1. face-centered tetragonal In, 2 GPa: r2SCAN (remark: doubtful: it relaxed to a cell whose proportions differ from the given one's by over 8%) atomic volume 25.1 Å^3/atom; vs measured: In (I4/mmm) at ambient pressure: volume = 26.14 Å³/atom (diffraction)
2. TiSi2C3 [I-4m2]: PET-OMAD-S (machine-learned potential) bulk modulus B0 193 GPa
3. cubic Pt₆ZnSn [#225]: LDA (remark: doubtful: it includes the strain energy of another functional's geometry) ΔEf -0.35 eV atom⁻¹
4. MgRu2 [Fd-3m]: PBEsol average DOS within approximately ±0.2 eV of the Fermi level 1.318 states/eV per atom, electron spin polarization in an energy window around EF 3.76 %, Voigt–Reuss–Hill shear modulus 34.92 GPa, VRH-averaged elastic modulus E 98.39 GPa, C11 197.1 GPa, C12 171.1 GPa